DFT results

rev-vdW-DF2 gives Pt5SSe8Te (space group P3m1, No. 156) ((0001) biaxial strain, ε = +1%) a volume per atom of 20.7 Å3/atom.
DFT (r2SCAN) predicts that La3Ni2O6 (space group I4/mmm) has a volume per atom of 13.7 Å3/atom. Measurements on it find a volume of 13.83 Å³/atom (298 K, diffraction).